Calculated properties

Task: estimate the optB88-vdW result for TiSTe (space group #164) (remark: without LO-TO splitting).
Answer: top zone-centre optical mode 335 1/cm

Q: What does PBEsol+D3 give for Ga2Al3N5 (space group Imm2) (remark: doubtful)?
A: The electron band mass is 0.25 m₀.

Task: estimate the WC result for Li$_2$TaNbO$_4$ (space group #164) (m/n superlattice, m = 2, n = 2).
Answer: electron band mass 2.27 m₀

Task: estimate the MN12-L result for Sr$_2$AlO$_3$H (space group #107) (biaxially strained by -3% in the (110) plane).
Answer: calculated energy band gap 4.07 eV

Task: estimate the hybrid DFT (HSE06) result for Cd5S2Se3 (space group R3m) (-0.5% biaxial strain in the (0001) plane) (remark: without LO-TO splitting).
Answer: top zone-centre optical mode 291 1/cm

Task: estimate the DFT (PBEsol) result for Ca$_2$PdNiZn (space group #44) (biaxially strained by +3% in the (001) plane).
Answer: V/N 20.3 Å³/atom

Q: What does PET-MAD-S 1.6+D3(BJ) (machine-learned potential) give for Cd$_3$Hg$_2$Te$_5$ (space group #160)?
A: The C$_{44}$ is 8.50 GPa, the Voigt-Reuss-Hill Poisson ratio ν$_{VRH}$ is 0.386, the polycrystalline P-wave velocity is 2.856 km/s, the v$_t$ (polycrystal) is 1.231 km/s and the Debye temperature derived from elastic moduli is 127.0 K.

Q: What does PBEsol+SOC give for rhombohedral LaFeO3 (space group R-3c) (-3% uniaxial strain along [0001], other dimensions held)?
A: The density of states N(E) averaged over approximately E$_F$ ± 0.2 eV is 0.635 states/eV per atom, the maximum site-projected spin moment is 2.897 μ_B and the largest absolute orbital contribution to an atom's magnetic moment is 0.061 μ_B.
In experiments on unstrained LaFeO3 (Pnma), the ordered moment is 3.77 μB (powder, for Fe, time-of-flight neutron diffraction).

Task: estimate the vdW-DF-cx result for hexagonal VB$_2$.
Answer: calculated energy band gap 0.00 eV
As measured, it has a band gap of 0 eV (a metal, no gap).

Q: What does DFT (PBEsol) give for Rb2InBiI6 (space group R-3) (-3.6% biaxial strain in the (11-20) plane, other dimensions held)?
A: The ⟨d$_{NN}$⟩ is 3.160 Å, the minimum first-shell distance around Rb is 3.592 Å and the longest Rb–neighbour distance in the first coordination sphere is 4.096 Å.

Q: What does DFT (r2SCAN) give for LaScO$_3$ (space group #161) (remark: without LO-TO splitting)?
A: The top zone-centre optical mode is 693 1/cm.

Task: estimate the WC result for V$_6$PtNi (space group #200).
Answer: density of states N(E) averaged over approximately E$_F$ ± 0.2 eV 1.406 states/eV per atom

Q: What does SevenNet-l3i5 (machine-learned potential) give for Ti$_4$NbMo$_3$N$_4$ (space group #107)?
A: The V/N is 11.9 Å³/atom.

Q: What does mBEEF give for Sn$_3$Ge$_5$ (space group #38) (remark: doubtful: it includes the strain energy of another functional's geometry)?
A: The ΔE$_f$ is 0.09 eV/atom.

Task: estimate the DFT (PBEsol) result for Li$_2$ZnSiSe$_4$ (space group #82) (in the Li$_2$CdSiSe$_4$ lattice).
Answer: lowest ω$_{opt}$(Γ) (< 0 if imaginary) 65.83 1/cm

Q: What does DFT (r2SCAN) give for Ge$_2$N$_2$O (space group #139)?
A: The crystallographic density D$_x$ is 4.774 g cm⁻³, the ⟨d$_{NN}$⟩ is 1.829 Å, the a-axis length is 3.664 Å, the unit cell dimension c is 9.807 Å and the ⟨d⟩ from the Ge site to its 5 NNs is 1.921 Å.

Task: estimate the DFT (r2SCAN) result for YCrF$_6$ (space group #225).
Answer: crystallographic density D$_x$ 3.131 g cm⁻³, ⟨d$_{NN}$⟩ 1.938 Å, a-axis length 8.147 Å and ⟨d⟩ from the Cr site to its 6 NNs 1.905 Å

Task: estimate the DFT (PBEsol) result for MgCd$_4$S$_2$Se$_3$ (space group #44) (biaxially strained by -3% in the (001) plane).
Answer: lowest ω$_{opt}$(Γ) (< 0 if imaginary) 32.36 1/cm

Q: What does DFT (r2SCAN) give for MgCdZn$_2$S$_4$ (space group #160) (-2.4% uniaxial strain parallel to [11-20])?
A: The total (electronic + ionic) dielectric constant is 8.2.

Q: What does rev-vdW-DF2 give for SiS2 (space group P42/mnm) (remark: doubtful: the gap is so narrow that the bands may be crossed or inverted)?
A: The calculated energy band gap is 0.13 eV.

Task: estimate the hybrid DFT (HSE06) result for SnCdSe$_2$ (space group #115).
Answer: calculated energy band gap 0.70 eV

Task: estimate the PET-MAD-S 1.6 (machine-learned potential) result for La$_4$Sc (space group #87) (remark: doubtful: it relaxed to a cell whose proportions differ from the given one's by over 8%).
Answer: compression modulus 34 GPa

Task: estimate the hybrid DFT (HSE06) result for Zr3WSi2 (space group Fmm2).
Answer: calculated energy band gap 0.00 eV

Task: estimate the DFT (r2SCAN) result for HgMnSSe (space group #8) (remark: not the ground state).
Answer: V/N 25.6 Å³/atom

Q: What does DFT (PBEsol) give for Mg$_2$Cd$_3$ZnSe$_6$ (space group #115) (remark: doubtful)?
A: The total (electronic + ionic) dielectric constant is 9.5.

Q: What does optB88-vdW give for Ti$_3$S$_2$Se$_4$ (space group #164) (remark: doubtful: it includes the strain energy of another functional's geometry)?
A: The ΔE$_f$ is -1.40 eV/atom.

Q: What does DFT (r2SCAN) give for LaPdIn$_2$ (space group #225) (remark: doubtful: the cell and its end members may not have kept one structure)?
A: The ΔE$_{mix}$ vs. Pm-3m PdIn and Pm-3m LaIn is 87.82 meV atom⁻¹.

Task: estimate the r2SCAN+rVV10 result for MgAs2 (space group I4122).
Answer: calculated energy band gap 1.14 eV

Q: What does PBEsol+D3 give for BSi$_2$P (space group #122) (under 2 GPa)?
A: The lowest ω$_{opt}$(Γ) (< 0 if imaginary) is 189.7 1/cm.

Q: What does DFT (PBEsol) give for Cu$_2$STe (space group #115) (remark: without LO-TO splitting)?
A: The top zone-centre optical mode is 344 1/cm.

Task: estimate the DFT (r2SCAN) result for CdPtSn2O6 (space group Cmmm) (at 3 GPa).
Answer: lowest ω$_{opt}$(Γ) (< 0 if imaginary) 69.06 1/cm

Task: estimate the DFT (PBEsol) result for Pb$_2$ZnSSe$_2$ (space group #44).
Answer: ΔE$_f$ -0.45 eV/atom